DFT (PBEsol) predicts that NaCl-type SrSe (remark: without LO-TO splitting) has an ω_max(Γ) of 136 cm⁻¹. In the lab, it shows a zone-centre TO phonon of 141 cm⁻¹. r²SCAN+D4 gives RbCuZrSe3 (Cmcm, orthorhombic) a cell parameter a of 3.899 Å, a lattice constant b of 15.181 Å and a unit-cell parameter c of 10.202 Å. When it is measured, a = 3.895 Å (single crystal, 293 K, single-crystal X-ray diffraction, on the paper's own axes). PET-MAD (a learned potential that was trained on r²SCAN), at its own relaxed structure and not DFT's predicts that SeCl4 (C2/c) has a ΔEf of -0.45 eV/atom. Experiment gives it a formation enthalpy of -45.1 kcal/mol, or -0.391 eV/atom (298 K). r²SCAN+D4 gives FeGa3 (P42/mnm, tetragonal) a calculated band gap of 0.59 eV. RPBE gives CsYHgSe3 (Cmcm, orthorhombic) a ΔEf of -1.16 eV/atom. DFT (r2SCAN) gives Zr5Sn3 (P63/mcm) an atomic volume of 22.8 Å³/atom. LC-ωPBE predicts that KZn4(BO3)3 (P2/c) (on the r2SCAN structure) has a calculated band gap of 10.40 eV. SCAN predicts that scheelite-type BaWO4 (I41/a) has a K0 of 64 GPa. Experiment gives it a bulk modulus of 52 GPa (scheelite, 300 K, powder x-ray diffraction under pressure). r²SCAN+D3 gives powellite (CaMoO4) an atomic volume of 12.8 Å³/atom. As measured, CaMoO4 (I41/a) has a volume of 12.98 Å³/atom (diffraction). DFT (PBEsol) predicts that Ti2CS (P63/mmc, hexagonal) has a ΔEf of -1.38 eV/atom. RPBE predicts that TiBr2 (P-3m1, trigonal) (remark: it relaxed far from the starting structure; in its own antiferromagnetic order) has a total magnetic moment per atom of 0.00 μ_B/atom. revPBE+D3 gives B-type Sm2O3 a ΔEf of -3.40 eV/atom. When Sm2O3 (C2/m) is measured, the formation enthalpy is -1822.6 kJ/mol (monoclinic, 298 K).